Computed values

Compound; Space group; Case; Method; Remark; Total (electronic + ionic) dielectric constant; expt.
BaAl2Se2Te2; Cccm, No. 66; -2% [100] uniaxial strain; r2SCAN; -; 9.6; -
LiAg3TiSeS3; R3m, No. 160; -; PBEsol+U; -; 16.7; -
ordered In0.5Al0.5P0.5As0.5; P3m1, No. 156; +3% shear deformation between [1-100] and [0001]; PBEsol; doubtful; 12.8; -
Cs2ZrCl6; P-3m1, No. 164; -; PBEsol; -; 8.2; -
ordered Hf0.5Zr0.5GeO4; I-4m2, No. 119; ε_biax = +3% in the (100) plane, all other strains zero; PBEsol; -; 18.2; -
Ba2SH2; I4/mmm, No. 139; -; PBEsol; -; 13.6; -
beta-NaFeO2-type ZnGeN2; -; (001) in-plane biaxial strain of +0.75%; PBEsol; -; 10.8; -
PbSnSSe; Cm, No. 8; -; r2SCAN; doubtful; 34.9; -
KAsF6; R-3, No. 148; +3% [0001] uniaxial strain; r2SCAN; -; 5.6; -
CsPbBr3; I4/mcm, No. 140; (110) in-plane biaxial strain of -0.8%; r2SCAN; -; 19.2; unstrained CsPbBr3 (Pnma): static permittivity = 20.5 (MHz dielectric measurement)
Lu3CuAg2O6; C2/m, No. 12; -; PBEsol; -; 11.7; -
BaLa2TiO6; R3; -; r2SCAN; -; 26.1; -
Na2PdSe2; Cmc21; -; r2SCAN; -; 12.5; -
Sc2AlF9; P-3m1, No. 164; (0001) in-plane biaxial strain of -1.6%; r2SCAN; -; 6.4; -
LaAgF4; P4/mmm, No. 123; -; r2SCAN; -; 9.5; -
Y2BiSbS6; Pm; -; PBEsol; doubtful; 28.7; -
TiO2(B); C2/m, No. 12; -; PBEsol; -; 31.7; TiO2 (rutile, P42/mnm): static permittivity = 85 (microwave substrate)
Ba4SeTe3; Cmmm; +0.8% biaxial strain in the (001) plane; r2SCAN; -; 12.5; -
Sr4YSc7O16; Pm, No. 6; -; r2SCAN; -; 18.9; -
orthorhombic LaScO3; Pnma, No. 62; -; r²SCAN+D3(BJ)-ATM; -; 29.2; static permittivity = 30 (298 K)
BaAlGaSe4; Ama2, No. 40; -1.5% [001] uniaxial strain; PBEsol; -; 9.5; -
KH; R3m; -; PBEsol; -; 7.6; -
SrCa2Te3; Immm, No. 71; -; r2SCAN; -; 11.5; -
Ga3Al2BP6; P3m1, No. 156; -; PBEsol; doubtful; 11.8; -